{"compound": "Mg3STe2", "space_group": "P3m1, no. 156", "method": "GAM", "calculated band gap [eV]": 1.7}
{"compound": "Ru2CoAl3", "space_group": "P4/mmm, no. 123", "method": "DFT (PBEsol)", "density [g/cm³]": 7.506, "mean distance to the nearest neighbour [Å]": 2.529, "lattice constant a [Å]": 2.938, "lattice constant c [Å]": 8.768, "mean distance from the Ru site to its 14 nearest neighbours [Å]": 2.723}
{"compound": "Ba3Zn2Pb2Si2", "space_group": "Cm, no. 8", "method": "MACE-MPA-0 (machine-learned potential)", "lowest optical phonon at the zone centre (negative if imaginary) [cm⁻¹]": 29.81}
{"compound": "ZnGeP2", "space_group": "Aem2, no. 39", "method": "EV93", "median energy of the optical transitions [eV]": 4.191}
{"compound": "1T-NbS2", "system": "external pressure of 2 GPa", "method": "r²SCAN+D3(BJ)", "change in volume [%]": -4.107}
{"compound": "Li3Bi", "space_group": "P6_3/mmc, no. 194", "method": "r2SCAN meta-GGA", "density [g/cm³]": 4.576, "mean distance to the nearest neighbour [Å]": 2.752, "lattice constant a [Å]": 4.765, "lattice constant c [Å]": 8.481, "mean distance from the Li site to its first shell of neighbours [Å]": 3.020, "experiment": "Li3Bi (Fm-3m): density 5.03 g/cm³ (X-ray density)"}
{"compound": "V6WPd", "space_group": "Cmmm, no. 65", "method": "HSE06 hybrid DFT", "density of states within about 0.4 eV of the Fermi level [states/eV per atom]": 0.615}
{"compound": "MnHgBr2", "space_group": "C2/m, no. 12", "system": "same cell size and shape as MnHgCl2", "method": "PBEsol+U", "largest spin moment on one atom [μB]": 4.673}
{"compound": "C4H16Cl6N2Pt", "space_group": "Immm, no. 71", "method": "evGW@r²SCAN", "calculated smallest direct gap [eV]": 5.903}
{"compound": "Sr2Ta2O7", "space_group": "Cmc2_1, no. 36", "method": "r2SCAN meta-GGA", "volume [Å³ per atom]": 14, "experiment": "volume 13.84 Å³/atom (diffraction)"}
{"compound": "FeCo8", "space_group": "I4/mmm, no. 139", "system": "-0.8% strain applied along the [100] axis", "method": "r2SCAN meta-GGA", "net moment [μB per atom]": 1.9}
{"compound": "YCoAlGa", "space_group": "Cmc21", "method": "PET-OMat-S (machine-learned potential)", "shear modulus (Hill average) [GPa]": 38.99, "Young's modulus (Hill average) [GPa]": 101.8, "Poisson's ratio (Hill average)": 0.306, "longitudinal speed of sound in a polycrystal [km/s]": 4.908, "transverse speed of sound in a polycrystal [km/s]": 2.596, "elastic Debye temperature [K]": 332.5}
{"compound": "Cs3Rb2CuSbP", "space_group": "R3m", "method": "HSE06 hybrid DFT", "mean electron mass [electron masses]": 0.22}
{"compound": "Ta2Sn3S3Se7", "space_group": "P3m1, no. 156", "method": "MS-B86bl", "remark": "doubtful: it includes the strain energy of another functional's geometry", "energy of formation [eV per atom]": -0.4}
{"compound": "AlVO4", "space_group": "I4_1/amd, no. 141", "method": "PET-MAD-S 1.6+D3(BJ) (machine-learned potential)", "shear modulus (Hill average) [GPa]": 65.18, "Young's modulus (Hill average) [GPa]": 176.5, "elastic constant C11 [GPa]": 326.2, "elastic constant C12 [GPa]": 95.41, "elastic constant C13 [GPa]": 183.4, "elastic constant C33 [GPa]": 236.0}
{"compound": "La3CdO4", "space_group": "Pm-3m, no. 221", "method": "HSE06 hybrid DFT", "density of states within about 0.4 eV of the Fermi level [states/eV per atom]": 0.296}
{"compound": "MgSe2", "space_group": "P-3m1, no. 164", "method": "r²SCAN+D3(BJ)", "remark": "doubtful", "density of states within about 0.2 eV of the Fermi level [states/eV per atom]": 0.605}
{"compound": "Fe4Pt", "space_group": "I4/m, no. 87", "system": "magnetic ordering: UUD", "method": "r2SCAN meta-GGA", "remark": "doubtful", "energy relative to the parallel start [meV per Fe atom]": 500.5}
{"compound": "LaZn3Al", "space_group": "I4mm, no. 107", "system": "-0.8% strain applied along the [110] axis", "method": "HSE06 hybrid DFT", "calculated band gap [eV]": 0.0}
{"compound": "Zr2CrAu", "space_group": "P4/mmm, no. 123", "system": "same cell size and shape as Zr2MoAu", "method": "MACE-MPA-0 (machine-learned potential)", "bulk modulus [GPa]": 82}
{"compound": "Pd2Cu7Sn3", "space_group": "P3m1, no. 156", "method": "SevenNet-0 (machine-learned potential)", "energy of formation [eV per atom]": -0.1}
{"compound": "Ba3Sr3Zn2CdGa3", "space_group": "Imm2", "system": "on the lattice of Ba3Sr3Zn2CdSn3", "method": "AM05", "calculated band gap [eV]": 0.0}
{"compound": "V2PdHgS4", "space_group": "P312, no. 149", "method": "PET-MAD-S 1.6 (machine-learned potential)", "lowest optical phonon at the zone centre (negative if imaginary) [cm⁻¹]": -33.01}
{"compound": "ZrTaPt8", "space_group": "Cmmm, no. 65", "method": "MACE-MPA-0 (machine-learned potential)", "energy of formation [eV per atom]": -0.4}
{"compound": "Cs3TaO4", "space_group": "I-42m", "method": "DFT (PBEsol)", "bulk modulus [GPa]": 29}
{"compound": "W2VS4Se2", "space_group": "P3m1, no. 156", "system": "ferromagnetically ordered", "method": "rev-vdW-DF2", "calculated band gap [eV]": 0.0}
{"compound": "Au5In", "space_group": "R32", "method": "r2SCAN meta-GGA", "volume [Å³ per atom]": 18}
{"compound": "C4H20B4Cl2N2O6", "space_group": "P-1, no. 2", "system": "external pressure of 2 GPa", "method": "HSE06+D3", "remark": "doubtful: a label or description may not fit the structure that was computed", "lattice constant c [Å]": 8.844}
{"compound": "C15 TiCr2", "method": "r²SCAN-L", "density of states within about 0.2 eV of the Fermi level [states/eV per atom]": 0.549}
{"compound": "AuS", "space_group": "P2_1/c, no. 14", "method": "DFT (PBEsol)", "volume [Å³ per atom]": 20}
{"compound": "LiVOsSn", "space_group": "F-43m", "method": "RPA@r²SCAN", "remark": "doubtful: it includes the strain energy of another functional's geometry", "energy of formation [eV per atom]": -0.2}
{"compound": "Cu4ZnCdAl2Te8", "space_group": "Amm2", "method": "r2SCAN meta-GGA", "lattice constant a [Å]": 8.533, "lattice constant b [Å]": 8.519, "lattice constant c [Å]": 12.24, "density [g/cm³]": 5.624, "mean distance to the nearest neighbour [Å]": 2.596, "shortest distance from Cd to its first shell of neighbours [Å]": 2.794}